First-principles data

Within r2SCAN+rVV10, Bi incorporated on the Pb sublattice in Br3 Cs1 Pb1 (No. 167) (1 in 6) is found to have a theoretical widest gap near the Fermi level of 1.940 eV and a theoretical gap between filled and empty levels of 0.000 eV.

In incorporated on the Sn sublattice in F6 H1 Sn1 Tl1 (No. 1) (1 in 4) was studied in HSEsol, where its theoretical widest gap near the Fermi level equals 3.162 eV, its theoretical gap between filled and empty levels equals 1.449 eV, its net spin moment of the cell equals 1 μB and its largest spin moment on one atom equals 0.299 μB.

Within r2SCAN+D3(BJ), a sheet of Te2As2Se is found to have a theoretical widest gap near the Fermi level of 0.935 eV and a theoretical gap between filled and empty levels of 0.935 eV.

A neutral Cs monovacancy in As2 Au3 Cs1 Rb2 (No. 166) (32-atom cell) was studied in HSE06, where its theoretical widest gap near the Fermi level equals 1.791 eV and its theoretical gap between filled and empty levels equals 0.000 eV.

diamond cubic Si (Fd-3m) was studied in HSE06, where its theoretical widest gap near the Fermi level equals 1.269 eV and its theoretical gap between filled and empty levels equals 1.269 eV. In the lab, it shows a band gap of 1.12 eV (adamantine, 300 K).

Within DD-r2SCANH, Sb substituting for S (site 2 of 2) in 4H-ZnS (P63mc) (1 in 16) (remark: doubtful) is found to have a theoretical widest gap near the Fermi level of 1.938 eV, a net spin moment of the cell of 0.000 μB and a largest spin moment on one atom of 0.000 μB. In the lab, undoped ZnS (4H, P63mc) shows a band gap of 3.85 eV.

Al3 Ga4 N8 Sc1 (No. 8) was studied in r2SCAN, where its theoretical widest gap near the Fermi level equals 3.202 eV and its theoretical gap between filled and empty levels equals 3.202 eV.

Within HSE06, stannite Cu2ZnSiTe4 (I-42m) is found to have a theoretical widest gap near the Fermi level of 1.047 eV and a theoretical gap between filled and empty levels of 1.047 eV. As measured, it has a band gap of 1.47 eV (tetragonal).

I incorporated on the Br sublattice in Br1 O4 Y3 (No. 63) (16.7% I) was studied in CAM-B3LYP, where its theoretical widest gap near the Fermi level equals 8.678 eV and its theoretical gap between filled and empty levels equals 8.678 eV.

Within r2SCAN0, P incorporated on the Sb sublattice in Bi2 S1 Sb2 Te5 (No. 2) (1 in 6) is found to have a theoretical widest gap near the Fermi level of 1.178 eV and a theoretical gap between filled and empty levels of 1.178 eV.

Within r2SCAN, S incorporated on the P sublattice in Cd2 P2 Ra1 (No. 164) (1 in 12) is found to have a theoretical widest gap near the Fermi level of 0.829 eV and a theoretical gap between filled and empty levels of 0.000 eV.

Lu substituting for Ta in wolframite-type GaTaO4 (P2/c) (1 in 8) was studied in r2SCAN50 (remark: doubtful), where its theoretical widest gap near the Fermi level equals 6.139 eV. Experiment gives undoped GaTaO4 (P2/c) a band gap of 4.61 eV (powder, diffuse reflectance).

Within HSE06, Bi incorporated on the Se sublattice in Cd1 Hg1 Mg2 Se4 (No. 121) (1 in 16) is found to have a theoretical widest gap near the Fermi level of 0.333 eV and a theoretical gap between filled and empty levels of 0.000 eV.

A neutral Gd monovacancy (site 3 of 4) in Ba3 Gd4 O9 (No. 146) (32-atom cell) was studied in HSE06, where its theoretical widest gap near the Fermi level equals 3.561 eV, its net spin moment of the cell equals 46 μB and its largest spin moment on one atom equals 6.858 μB.

A neutral Ar interstitial in CsAlC2O6 (R-3) (40-atom cell) was studied in mBJ, where its theoretical widest gap near the Fermi level equals 6.670 eV and its theoretical gap between filled and empty levels equals 6.670 eV.

Sn incorporated on the Te sublattice in zincblende MgTe (1 in 27) was studied in PBEsol, where its theoretical widest gap near the Fermi level equals 1.052 eV and its theoretical gap between filled and empty levels equals 0.000 eV. When undoped MgTe (F-43m) is measured, the band gap is 3.5 eV (quoted in the Experimental column of Table 1).

Within PBEsol, Er substituting for Ca in Ca2Ta2O7 (Fd-3m) (1 in 8) (remark: doubtful: the result may have an error that comes from the set-up or the analysis) is found to have a theoretical widest gap near the Fermi level of 0.992 eV.

Within HSE06, neutral Ga on the In site (site 1 of 2) in Al3 Ga3 In2 P8 (No. 6) (32-atom cell) is found to have a theoretical widest gap near the Fermi level of 2.187 eV and a theoretical gap between filled and empty levels of 2.187 eV.

Within HSE06, Ag1 B1 C4 N4 (No. 215) is found to have a theoretical widest gap near the Fermi level of 5.821 eV and a theoretical gap between filled and empty levels of 5.821 eV.

Se incorporated on the N sublattice in C6 Cd2 N6 Ru1 (No. 162) (1 in 18) was studied in GW (G0W0 from r2SCAN) (remark: doubtful), where its theoretical widest gap near the Fermi level equals 1.934 eV.

Within r2SCAN+D3(BJ), a neutral Se vacancy (next to 3 Hg) in SnHgSe2 (R3m) (28-atom cell) is found to have a theoretical widest gap near the Fermi level of 0.266 eV and a theoretical gap between filled and empty levels of 0.266 eV.

A neutral S vacancy in Cu3TeS3F (R3m) (32-atom cell) was studied in sX-LDA, where its theoretical widest gap near the Fermi level equals 0.995 eV and its theoretical gap between filled and empty levels equals 0.995 eV.

Cr substituting for Nb in Sr2AlNbO6 (Fm-3m) (1 in 4) was studied in PBEsol+SOC (remark: doubtful), where its theoretical widest gap near the Fermi level equals 1.317 eV.

Within HSE06, a neutral Al vacancy in In3Al2AsSb4 (C2) (30-atom cell) is found to have a theoretical widest gap near the Fermi level of 0.732 eV and a theoretical gap between filled and empty levels of 0.000 eV.